Calculated properties

optB88-vdW run on CuCd4 (I4/mmm) finished: volume = 19 Å³ per atom
SevenNet-l3i5 (machine-learned potential) run on MgCaPH (R-3m) finished: volume = 19 Å³ per atom
DFT-r2SCAN run on RhAlF6 (R-3), -3% uniaxial strain along [1-100] finished: volume = 11 Å³ per atom
r2SCAN+D3(BJ) run on PbP (P-3m1) finished: volume = 24 Å³ per atom
DFT-PBEsol run on Ru3Nb2Mg (P4/mmm) finished: volume = 15 Å³ per atom
DFT-PBEsol run on Al3P2As (Imm2), at 1 GPa finished: volume = 21 Å³ per atom
DFT-PBEsol run on IrSrGe2 (R-3m), +1.5% biaxial strain in the (0001) plane finished: volume = 21 Å³ per atom
EAM (force field) run on Cu3PtNi2 (P3m1) finished: volume = 12 Å³ per atom
HISS+SOC run on Au2InGaSe4 (I-4) finished: volume = 25 Å³ per atom
PET-MAD-S 1.6 (machine-learned potential) run on Cd2MgSSe2 (Immm) finished: volume = 21 Å³ per atom
r2SCAN+D3(BJ) run on SrRbCsS2O8 (R3m) finished: volume = 16 Å³ per atom
DFT-HSE06 run on ZnCoSr2O2Se2 (P3m1) (remark: not the ground state) finished: volume = 21 Å³ per atom
DFT-r2SCAN run on NiTiSi2 (P4/nmm) finished: volume = 13 Å³ per atom
optB88-vdW run on CuAu2SiTe4 (I-4) finished: volume = 30 Å³ per atom
SevenNet-0 (machine-learned potential) run on La3As2O (Immm) finished: volume = 26 Å³ per atom
AM05 run on K2PtSe2 (Immm) finished: volume = 27 Å³ per atom
DFT-r2SCAN run on V2AuCuO6 (R3) (remark: doubtful: it relaxed to a cell whose proportions differ from the given one's by over 8%) finished: volume = 11 Å³ per atom
DFT-r2SCAN run on PtSrTeO6 (P312), -3% biaxial strain in the (0001) plane finished: volume = 14 Å³ per atom
DFT-PBEsol run on Ru2Ge3 (P-4c2), -1.5% biaxial strain in the (001) plane finished: volume = 15 Å³ per atom [lab value: unstrained Ru2Ge3 (P-4c2): volume 14.76 Å³/atom (diffraction)]
SG4 run on ecandrewsite (TiZnO3) finished: volume = 10 Å³ per atom
DFT-PBEsol run on RuTa2 (P-3m1) finished: volume = 16 Å³ per atom
HISS run on GaLiSSe (I2_12_12_1) finished: volume = 21 Å³ per atom
DFT (LDA) run on 3R-WS2, +1.5% biaxial strain in the (0001) plane finished: volume = 17 Å³ per atom [lab value: unstrained WS2 (R3m): volume 17.74 Å³/atom (diffraction)]
DFT-PBEsol run on Al3InBAs5 (R3m) finished: volume = 22 Å³ per atom